Computed values

As measured, unstrained Bi4O7 (P-1) has a band gap of 1.82 eV (powder, UV-vis diffuse reflectance). According to DFT (PBEsol), Bi4O7 in P-1 (-3% isotropic strain within the (100) plane) has a calculated electronic band gap of 0.94 eV.
According to hybrid DFT (HSE06), ordered Y3Al0.5Ga0.5N in Fm-3m (+6.75% [110]/[001] shear strain) has a calculated electronic band gap of 0.00 eV.
At the DFT (r2SCAN) level, ordered BeSnP1.5As0.5 in C2 ((001) in-plane biaxial strain of +2.4%, no out-of-plane cell relaxation) shows a calculated electronic band gap of 1.06 eV.
According to PBEsol+D3(BJ), Mg3CdHg2Se6 in C2/m (same cell size and shape as Mg3CdHg2S6) has a calculated electronic band gap of 1.03 eV.
According to rVV10, 1T-VSe2 (-1% uniaxial deformation along [0001]) has a calculated electronic band gap of 0.00 eV.
At the DFT (LDA) level, Sc2AuIn in P4/mmm shows a calculated electronic band gap of 0.00 eV.
At the AK13 level, Ba2CuAgO3 in Cm shows a calculated electronic band gap of 2.49 eV.
According to AM05, ordered Zr0.5Ti0.5ZnCuIn in P-4m2 has a calculated electronic band gap of 0.00 eV.
At the hybrid DFT (HSE06) level, GeTiO4 in P2/c (on the lattice of GeSiO4) shows a calculated electronic band gap of 4.35 eV.
At the hybrid DFT (HSE06) level, Ag3P11 in Cm shows a calculated electronic band gap of 1.48 eV.
Measurements on BaZr0.5Sn0.5O3 (alloy, Pm-3m) find a band gap of 4.2 eV (UV-vis diffuse reflectance at room temperature). According to GW (G₀W₀@PBEsol), Ba2ZrSnO6 in P4/mmm has a calculated electronic band gap of 3.94 eV.
At the hybrid DFT (HSE06) level, Ca4Si2Se7S in Pm (+1.6% biaxial strain in the (100) plane) shows a calculated electronic band gap of 3.38 eV.